Crystal; Space group; System; Functional; Remark; Highest phonon wavenumber at q = 0 (without LO–TO splitting) [cm-1]; observed
GeAs2S2Te2; No. 44; -; PET-OMat-S (machine-learned potential); without LO-TO splitting; 322; -
Sr3Zr2HfO9; No. 123; -; SevenNet-l3i5 (machine-learned potential); without LO-TO splitting; 749; -
BiSbSeTe2; R3m; -0.75% biaxial strain in the (0001) plane; PET-OMAD-S+D3(BJ) (machine-learned potential); without LO-TO splitting; 173; -
wurtzite InAs; -; -; DFT (LDA); without LO-TO splitting; 218; InAs (P63mc): highest zone-centre phonon 217.2 cm⁻¹ (nanostructure, 78 K, Raman scattering)
ordered Ge0.125Si0.875; No. 38; -; DFT (r2SCAN); without LO-TO splitting; 509; -
NaBiS2; No. 166; -0.5% biaxial strain in the (0001) plane; PET-OMAD-S (machine-learned potential); without LO-TO splitting; 260; -
Zn2SeTe; P-4m2; -; DFT-PBEsol; without LO-TO splitting; 195; -
MnFe3; No. 221; +1% biaxial strain in the (001) plane; DFT-PBEsol; "doubtful; without LO-TO splitting"; 203; -